DFT results

| Compound | Space group | System | Method | Result | experimental value |
|---|---|---|---|---|---|
| tetragonal ordered Cs0.5Rb0.5F2 | I4_1/amd, tetragonal | - | PBE0 | volume 22.4 Å³ per atom | - |
| Li4BaAs2 | R-3m | - | r²SCAN | energy of formation -0.99 eV per atom | - |
| trigonal ordered IrSeBr0.5Cl0.5 | P3m1, trigonal | - | r2SCAN+rVV10 | volume 21.4 Å³ per atom | - |
| monoclinic Cu2CdO2 | C2/c, monoclinic | - | r²SCAN | volume 13.2 Å³ per atom | - |
| Rb2Se | P-62m | gap: HSE06, wavelength: 589, thickness: 500 | r2SCAN+rVV10 with independent particles and HSE06's gap | electronic permittivity by independent particles 3.66 | - |
| tetragonal Cr4FeB3 | I4/mcm, tetragonal | - | r²SCAN | volume 9.1 Å³ per atom | - |
| Chevrel-phase HgMo6S8 | - | - | a Pourbaix diagram (r2SCAN, with tabulated energies of ions and oxides) | share of its atoms other than O and H that dissolve or leave as gas at pH 0 and 0 V 13 %; volume of the solids with oxygen that it turns into at pH 0 and 0 V, over its own 0.0; driving force to decompose in water at pH 0 and 0 V 0.24 eV per atom | - |
| monoclinic palladous chloride (PdCl2) | C2/m, monoclinic | - | optB86b-vdW | net moment 0.00 μB per atom | - |
| tetragonal CuZn2AlTe4 | I-42m, tetragonal | - | r²SCAN | energy of formation -0.50 eV per atom | - |
| NO2 | P21/m | - | r2SCAN+D4 | volume 12.8 Å³ per atom | NO2 (P21/c): volume 13.54 Å³/atom (228 K, diffraction) |
| CaCo2O4 | Fd-3m | - | r2SCAN+U | density 4.93 g/cm³; energy above competing phases 132 meV/atom | - |
| TaZnCN | P63mc | - | r2SCAN+rVV10 | energy of formation -0.38 eV per atom | - |
| LaPt2Ge | P63/mmc | - | r2SCAN+rVV10 | energy of formation -0.95 eV per atom | - |
| tetragonal Sr6NiZn2 | I4/m, tetragonal | - | r²SCAN | energy of formation -0.02 eV per atom | - |
| cubic NbMoBe4 | F-43m, cubic | - | r²SCAN | energy of formation -0.28 eV per atom | - |
| Mo2AlC MAX phase | P63/mmc | - | r2SCAN+rVV10 | density 7.30 g/cm³; energy above competing phases 72 meV/atom; cohesive energy 6.04 eV/atom; states at Fermi level 0.42 per eV per atom | - |